1. CdSe in Fm-3m: HSEsol volume 22.1 Å³/atom [expt.: CdSe (P63mc): volume = 28.05 Å³/atom (diffraction)]
2. Ca3Fe2O5 in Imm2: r2SCAN+U volume 12.8 Å³/atom
3. MgGa2Te2Cl2 in P3m1: r2SCAN+rVV10 volume 27.3 Å³/atom
4. Ba2CrRuO6 in P-6m2: r2SCAN+U volume 13.5 Å³/atom
5. LiAgNiF6 in P42nm: r2SCANh volume 11.4 Å³/atom
6. Zr4NiIr in I422: r²SCAN volume 19.2 Å³/atom
7. V2O5 in P21/m: r2SCAN+rVV10 volume 12.2 Å³/atom [expt.: V2O5 (Pmmn): volume = 12.91 Å³/atom (diffraction)]
8. double perovskite Sr2ScSbO6 in P21/c: r2SCAN+rVV10 volume 12.9 Å³/atom
9. SrMoO3 in P21/m: r2SCAN+U+rVV10 volume 12.7 Å³/atom
10. Li3As in Fm-3m: r²SCAN volume 14.2 Å³/atom [expt.: Li3As (P63/mmc): volume = 16.27 Å³/atom (diffraction)]
11. Cs4Pb9 in I4mm: r²SCAN volume 47.7 Å³/atom
12. PaScRu2 in Fm-3m: r²SCAN volume 18.4 Å³/atom
13. LiBC in P63/mmc: GGA-PBE volume 7.7 Å³/atom
14. MgNi2Cl6 in Fdd2: r2SCAN+U volume 21.1 Å³/atom
15. Ba2MnCu3Sb4 in P-4m2: GGA-PBE volume 25.3 Å³/atom
16. CeAgPO in R-3m: r2SCAN+rVV10 volume 17.5 Å³/atom
17. FeGeVO5 in C2/c: r2SCAN+U volume 11.9 Å³/atom
18. KTlRuCl4 in I4mm: r2SCAN+rVV10 volume 25.1 Å³/atom
19. Ni2CuAl in Fm-3m: r²SCAN volume 11.3 Å³/atom
20. LiInSnF6 in R3: r²SCAN volume 15.0 Å³/atom
21. CsCl-type YIr, non-spin-polarized: r²SCAN volume 19.9 Å³/atom [expt.: YIr (Pm-3m): volume = 19.65 Å³/atom (diffraction)]
22. CeAsS in P4/nmm: r²SCAN volume 22.5 Å³/atom
23. BaZrN2 in P4/nmm: HSE volume 18.1 Å³/atom
24. YHf2NbO8 in C2: r²SCAN volume 11.7 Å³/atom
25. ordered Na0.5Li0.5MnF3 in Pc: r²SCAN volume 12.0 Å³/atom
26. Pb2AlO2(AsO4) in Pmn21: r²SCAN volume 16.4 Å³/atom
27. YNi4CuP3 in Cmcm: r²SCAN volume 13.1 Å³/atom
28. Ti4Ta5C8O2 in P-3m1: r2SCAN+rVV10 volume 11.1 Å³/atom
29. SnS4 in P-1: r2SCAN+rVV10 volume 24.8 Å³/atom
30. O in Cmcm, non-spin-polarized: r2SCAN+D4 volume 11.8 Å³/atom
31. RbFe(CO3)2 in P-421m: r²SCAN volume 15.1 Å³/atom
32. NaBiMo2O8 in I-4: r2SCAN+rVV10 volume 13.0 Å³/atom